Computed values

## BaMg2Au4Si2 (space group P4/mmm, #123)
r2SCAN results
ρ(300 K) for 8 nm × 8 nm wire from r2SCAN: 30.9 μΩ cm

## strontium hydride chloride (SrHCl) (space group P4/nmm, #129)
r2SCAN, at 300 K with vibrations results
r2SCAN volume at 300 K including vibrational effects: 20.17 Å³ per atom
measured: volume = 19.55 Å³/atom (diffraction)